DFT results

compound  symmetry  experiment  method  remark  average volume per atom [Å³/atom]
Ir-Fe-Ni compound Ir₃Fe₃Ni  Cmcm, orthorhombic  -  DFT (PBEsol)  not the ground state  12
Hf-Pt-Pd compound HfPtPd₂  I4/mmm, tetragonal  -  PET-OMat-S (machine-learned potential)  -  16
Co-Pt compound CoPt₂  Cmcm, orthorhombic  -  DFT (PBEsol)  -  14
Yb-Pt compound YbPt₃  Pm3̄m, cubic  volume = 16.55 Å³/atom (diffraction)  HSE06 hybrid DFT  -  17
thallium nickel oxide (TlNi₃O₆)  C2/m, monoclinic  -  DFT (PBEsol)  -  13
ZrHf₂CN₂  Immm, orthorhombic  -  r²SCAN+SOC  -  12
Pd-Cu compound Pd₃Cu₂  I4/mmm, tetragonal  -  DFT (PBEsol)  -  13
LiAuC2  P-6m2  -  r2SCAN meta-GGA  -  16
barium iridium oxide (Ba₂Ir₃O₈)  C2/m, monoclinic  -  DFT (PBEsol)  -  15
Nb3Se4  P63/m  volume = 21.48 Å³/atom (diffraction)  PET-OMat-S (machine-learned potential)  -  22
Cs2K2TeSe  Imma  -  r2SCAN meta-GGA  -  44
strontium magnesium hydride (Sr₂MgH₆)  P3̄m1, trigonal  -  PET-OMAD-S+D3(BJ) (machine-learned potential)  -  11
indium aluminum phosphide (In₅AlP₆)  R3, rhombohedral  -  r2SCAN meta-GGA  -  25
Sb₂Te₂Se  Cm, monoclinic  Sb2Te2Se (R-3m): volume = 30.32 Å³/atom (302 K, diffraction)  PET-OMat-S+D3(BJ) (machine-learned potential)  -  30
Ga₃Al₂N₃As₂  C2, monoclinic  -  PET-MAD-S 1.6 (machine-learned potential)  -  15
ordered AlAs₀.₆Sb₀.₄  R3m, rhombohedral  -  DFT (PBEsol)  -  25